First-principles data

C₃H₅N₉ (P1̄), +1.5% (001) biaxial strain / HSEsol / CBM effective mass: 2.09 m₀
I₂NbS (C2) / PET-OMAD-S+D3(BJ) (machine-learned potential) (remark: doubtful: it relaxed to a cell whose proportions differ from the given one's by over 8%) / B0: 31 GPa
O₃Sb₂ (P2₁/m), 6 GPa / rev-vdW-DF2 / CBM effective mass: 0.59 m₀
Pb4SiC5 (R3m) / rev-vdW-DF2 / formation energy: 1.58 eV per atom
C₄H₆N₆O₃ (C2/c), -1.2% (001) biaxial strain / HSE06+D3 / atomic volume: 9.6 A^3/atom; vs lab value: unstrained C4H6N6O3 (C2/c): volume = 9.76 Å³/atom (100 K, diffraction)
GaMoPt (Cmmm), +2% uniaxial strain parallel to [100] / HSE06 (remark: doubtful: it relaxed to a cell whose proportions differ from the given one's by over 8%) / theoretical band gap Eg: 0.00 eV
Bi₆O₁₂Ru (R3̄) / PBEsol / formation energy: -1.23 eV per atom
C14H14N4S6 (P-1) / HSE06+D3(BJ) / atomic volume: 11.5 A^3/atom